Calculations on CaVHO2 in C2/c with r²SCAN linear response yield a magnon bandwidth from linear-response theory of 209 meV. With r²SCAN+U+rVV10, we obtain for BaVHO2 in P4/mmm a formation energy from the elements of -2.2 eV/atom. With DFT-r2SCAN, we obtain for YOs2 in Fd-3m a ρ_calc of 14.51 g/cm^3, a formation energy with respect to competing phases of 44 meV/atom, an atomisation energy per atom of 7.07 eV/atom and a density of states at the Fermi energy of 1.05 per eV per atom. With r²SCAN+rVV10, we obtain for BaSnS2 in C2/c a first-step mass loss due to S release of 10.0 %. With DFT-HSE06, we obtain for CsLiHgS2 in I-4m2 a theoretical band gap E_g of 2.3 eV. Calculations on NaTaO2(OH)2 in Fdd2 with r²SCAN+rVV10 yield a ρ_calc of 5.88 g/cm^3, a formation energy with respect to competing phases of 59 meV/atom and an atomisation energy per atom of 5.37 eV/atom. Calculations on K2PtP2 in Cmcm with DFT-PBE yield a volume of 27 Å^3/atom. Calculations on Sr2Co3O8 in P-1 with r²SCAN+U yield a theoretical direct band gap of 1.49 eV. In the lab, Gd2InGe2 (P4/mbm) shows a volume of 22.78 Å³/atom (120 K, diffraction). With DFT-r2SCAN, we obtain for Gd2InGe2 in P4/mbm a volume of 23 Å^3/atom. With DFT-r2SCAN, we obtain for Eu3Sn in Pm-3m a bulk modulus K of 30 GPa. Calculations on Na5EuO4 in P-42m with the Hubbard-I limit (on PBEsol, with multiplets scaled to measurement) yield a Δ_CT (occupied bands → 4f states) of 2.8 eV and a rare-earth valence (Hubbard-I) of 3. Calculations on MgTiGa6 in Fm-3m with DFT-r2SCAN yield a theoretical band gap E_g of 0.0 eV. Experiment gives CaAs3 (P-1) a density of 4.78 g/cm³ (CaP3 type, X-ray density, X-ray diffraction). With r²SCAN+rVV10, we obtain for CaAs3 in P-1 a ρ_calc of 4.78 g/cm^3, a formation energy with respect to competing phases of -32 meV/atom, an atomisation energy per atom of 3.54 eV/atom and a density of states at the Fermi energy of 0.02 per eV per atom. With r²SCAN+rVV10, we obtain for RbOH·4H2O in Cmm2 a volume of 8 Å^3/atom. Calculations on Na2CrF4 in P2_1/c with r²SCAN+U yield a ρ_calc of 3.26 g/cm^3. With DFT-PBE, we obtain for GdCrS3 in Pnma a max. atomic moment of 6.84 Bohr magnetons, a magnetisation μ_0M of 0.48 T and a lowest energy among non-FM spin configurations, referenced to FM of -18 meV per magnetic atom. Calculations on ScPtAl2 in Cmcm with DFT-r2SCAN yield a ρ_calc of 7.06 g/cm^3, an atomisation energy per atom of 5.27 eV/atom and a density of states at the Fermi energy of 0.37 per eV per atom. With DFT-r2SCAN, we obtain for BaAgGe in R32 a ρ_calc of 6.37 g/cm^3, a formation energy with respect to competing phases of 58 meV/atom, an atomisation energy per atom of 3.38 eV/atom and a density of states at the Fermi energy of 0.49 per eV per atom. Calculations on iron oxyfluoride in Cm with r²SCAN+U yield a formation energy from the elements of -2.1 eV/atom. Calculations on scheelite-type KTcO4 in I41/a with DFT-HSE06 yield a theoretical band gap E_g of 4.8 eV. In experiments on AgAlO2 (Pna21), the band gap is 2.8 eV (powder). Calculations on AgAlO2 in Pna21 with r²SCANh yield a theoretical band gap E_g of 2.1 eV. Calculations on RbK2As7 in P1 with r²SCAN+rVV10 yield a volume of 32 Å^3/atom. Calculations on niobium dioxyfluoride in P3m1 with DFT-r2SCAN yield a formation energy from the elements of -3.0 eV/atom. Experimentally, RbZn2(BO3)Cl2 (R32) has an optical gap of 6.25 eV (UV absorption edge). Calculations on RbZn2(BO3)Cl2 in R32 with DFT-HSE06 yield a theoretical band gap E_g of 5.5 eV.